Computed values

Crystal	Symmetry	Method	Formation energy [eV per atom]	lab value
SrCaTi2O6	Ama2	HSE06 hybrid DFT	-3.26	-
Tc₄Fe₂GeSb	R3̄m, No. 166	r2SCAN meta-GGA	0.00	-
barium copper selenide BaCu₂Se₂	I4/mmm, No. 139	r2SCAN meta-GGA	-1.02	-
lithium platinum nitride Li₅PtN₂	P2/m, No. 10	r2SCAN meta-GGA	-0.46	-
ThSi2-type YSi₂	I4₁/amd, No. 141	r²SCAN+rVV10	-0.59	-
KRhGeO₄	Pnma, No. 62	r2SCAN meta-GGA	-1.60	-
monoclinic AlNbO₄	-	optB86b-vdW	-3.00	-
ZnCN2	C2/c	r²SCAN+D4	-0.13	-
cesium tin oxide Cs₂Sn₂O₃	R3̄m, No. 166	r²SCAN+rVV10	-1.61	-
SrMg3Ga	P4/nmm	r2SCAN meta-GGA	-0.24	-
potassium sulfide K₂S₅	P2₁2₁2₁, No. 19	r²SCAN+rVV10	-0.72	formation enthalpy -469 kJ/mol (powder, 298.15 K, National Bureau of Standards selected value from evaluated thermochemical measurements)
gold gallium chloride AuGaCl₄	Cmcm, No. 63	r²SCAN+rVV10	-0.96	-